Computed values

RbLi3BeO3 [Cmcm] | HSE06 hybrid DFT | calculated least direct gap 5.96 eV
La$_{2}$N$_{5}$WY [Fmmm] | HSE06 hybrid DFT | calculated least direct gap 1.48 eV
BaCa2MgSi2O8 [P-3] | r2SCAN meta-GGA | calculated least direct gap 6.12 eV
BrGaTe [Pnnm] | HSE06 hybrid DFT | calculated least direct gap 2.92 eV
F$_{2}$Na [P2$_{1}$/m] | HSE06 hybrid DFT | calculated least direct gap 4.07 eV
Br$_{2}$Cl$_{3}$IZr$_{2}$ [Amm2] | HSE06 hybrid DFT | calculated least direct gap 1.04 eV
NaNbS$_{2}$ [P6$_{3}$/mmc] | DFT (PBE) | calculated least direct gap 1.36 eV
zuktamrurite (iron diphosphide) | HSE06 hybrid DFT | calculated least direct gap 2.05 eV
cuprite-type silver(I) oxide | r2SCAN+rVV10 | calculated least direct gap 0.24 eV; vs lab value: band gap 1.2 eV (approximate value)
Ag$_{3}$F$_{4}$K [Pm$\bar{3}$m] | HSE06 hybrid DFT | calculated least direct gap 3.34 eV
potassium germanium trichloride [R$\bar{3}$] | HSE06 hybrid DFT | calculated least direct gap 4.61 eV
GdSSe [Cmce] | r2SCAN+D3 | calculated least direct gap 1.46 eV
defect chalcopyrite HgGa2S4 [I-4] | HSE06 hybrid DFT | calculated least direct gap 2.66 eV; vs lab value: smallest direct gap 2.84 eV (thiogallate, 300 K, optical)
S$_{6}$Si$_{2}$Sn [Fdd2] | HSE06 hybrid DFT | calculated least direct gap 3.40 eV
Na3SmBr6 [R-3] | HSE06 hybrid DFT (remark: 4f levels left out) | calculated least direct gap 5.69 eV
S$_{3}$Sn$_{2}$Tl$_{2}$ [C2/c] | HSE06 hybrid DFT | calculated least direct gap 1.37 eV
thorium nitride bromide [P4/nmm] | r2SCAN+rVV10 | calculated least direct gap 3.03 eV
monoclinic cesium tin trichloride | HSE06 hybrid DFT | calculated least direct gap 3.61 eV; vs lab value: optical gap 3.33 eV (at room temperature, by UV-visible absorption spectroscopy, on a powder)
cotunnite HfO2 [Pnma] | HSE06 hybrid DFT | calculated least direct gap 4.97 eV; vs lab value: HfO2 (monoclinic, P21/c): smallest direct gap 5.61 eV (powder, 300 K, diffuse reflectance)
Na$_{3}$O$_{3}$PbRb [P2$_{1}$] | HSE06 hybrid DFT | calculated least direct gap 3.24 eV
HgI2 [P42/mnm] | r2SCAN+D4 | calculated least direct gap 1.78 eV; vs lab value: HgI2 (P42/nmc): band gap 2.13 eV
H$_{5}$N$_{2}$Na [Cm] | r2SCAN meta-GGA | calculated least direct gap 2.66 eV
AuCs$_{2}$Ge$_{4}$Rb [Pmn2$_{1}$] | HSE06 hybrid DFT | calculated least direct gap 1.47 eV
CaMg4O5 [C2/m] | HSE06 hybrid DFT | calculated least direct gap 6.08 eV